Computed values

We ran r²SCAN on Fe6IrAl (C2/m, #12) and found that its cell volume per atom is 12.5 A^3/atom.
When Rb2Ba2AsSb (P4mm) is calculated with HSE06, the cell volume per atom is 48.0 A^3/atom.
We ran r²SCAN on ordered In0.5Al0.5S (P-1, #2) and found that its cell volume per atom is 24.8 A^3/atom.
When Pd3Ag2Sn (Cmmm, #65) is calculated with r²SCAN, the cell volume per atom is 16.5 A^3/atom.
We ran r2SCAN+D3(BJ) on TiVPtSe6 (Cm, #8) and found that its cell volume per atom is 21.4 A^3/atom.
When SrAlInGe2O8 (P3, #143) is calculated with MACE-MPA-0 (machine-learned potential), the cell volume per atom is 16.3 A^3/atom.
When ordered In0.5Ga0.5Se (Pmn21, #31) is calculated with PBEsol, the cell volume per atom is 23.6 A^3/atom.
We ran PBEsol on Pt2Fe3Si2 (C2/m, #12) and found that its cell volume per atom is 12.4 A^3/atom.
When Mn2Fe4Ni (R-3m, #166) is calculated with r²SCAN, the cell volume per atom is 10.1 A^3/atom.
When YMnNiGe2 (I-4m2) is calculated with r²SCAN, the cell volume per atom is 16.9 A^3/atom.
When Ta2Mn (I4/mmm, #139) is calculated with PBEsol, the cell volume per atom is 15.2 A^3/atom.
We ran r²SCAN on V4Rh5 (I4/mmm, #139) and found that its cell volume per atom is 13.5 A^3/atom.
When MnCoPt6Pd2Ni2 (Pm, #6) is calculated with PBEsol, the cell volume per atom is 13.8 A^3/atom.
We ran PET-OMat-S (machine-learned potential) on CePd2In8 (C2/m) and found that its cell volume per atom is 24.2 A^3/atom.
When ordered LiMg0.5Cd0.5As (P-4m2, #115) is calculated with HSE06, the cell volume per atom is 20.0 A^3/atom.
We ran HSE12s on SrPdGa4 (Cmcm, #63) and found that its cell volume per atom is 19.8 A^3/atom.
We ran MACE-MPA-0 (machine-learned potential) on copper molybdate (CuMoO4) (C2/c, #15) and found that its cell volume per atom is 12.6 A^3/atom. When CuMoO4 (P-1) is measured, the volume is 12.68 Å³/atom (diffraction).
We ran rev-vdW-DF2 on Hf3ZrSe8 (R-3m) and found that its cell volume per atom is 25.7 A^3/atom.
When NiAs-type magnesium telluride is calculated with PET-MAD-S 1.6 (machine-learned potential), the cell volume per atom is 26.3 A^3/atom. In the lab, MgTe (P63mc) shows a volume of 33.00 Å³/atom (diffraction).
When La2YSb3O8I2 (I4mm, #107) is calculated with SevenNet-l3i5 (machine-learned potential), the cell volume per atom is 19.2 A^3/atom.
When Ba5As2 (C2/c, #15) is calculated with PET-OMat-S (machine-learned potential), the cell volume per atom is 44.2 A^3/atom.
We ran r²SCAN on AgAu5 (P-1) and found that its cell volume per atom is 17.5 A^3/atom.
We ran r²SCAN on HfSi3O8 (Immm) and found that its cell volume per atom is 9.0 A^3/atom.
We ran PET-OMat-S (machine-learned potential) on ordered Ga0.2Al0.8N (I4/m, #87) and found that its cell volume per atom is 8.7 A^3/atom.
We ran r2SCAN+D3(BJ)-ATM+SOC on cesium hexafluorotitanate (Cs2TiF6) (Fm-3m, #225) and found that its cell volume per atom is 20.1 A^3/atom. Experimentally, Cs2TiF6 (P-3m1) has a volume of 18.59 Å³/atom (295 K, diffraction).
We ran r²SCAN on Ta4W3 (Cm) and found that its cell volume per atom is 17.0 A^3/atom.
We ran PET-OMat-S (machine-learned potential) on Ag4In5 (C2/m, #12) and found that its cell volume per atom is 23.2 A^3/atom.
When TiMo2S6 (Cm) is calculated with rVV10, the cell volume per atom is 18.7 A^3/atom.
We ran SevenNet-l3i5 (machine-learned potential) on CdZn2S2Se (P63mc, #186) and found that its cell volume per atom is 23.3 A^3/atom.
We ran r2SCAN+rVV10 on Sc3CoAl3Sn2 (P-62m, #189) and found that its cell volume per atom is 18.8 A^3/atom.
When Mg2Zn4Se4TeS (Cm, #8) is calculated with vdW-DF3-opt2, the cell volume per atom is 24.3 A^3/atom.
We ran PBEsol on Cu2SiSe2S (Cmc21, #36) and found that its cell volume per atom is 19.2 A^3/atom.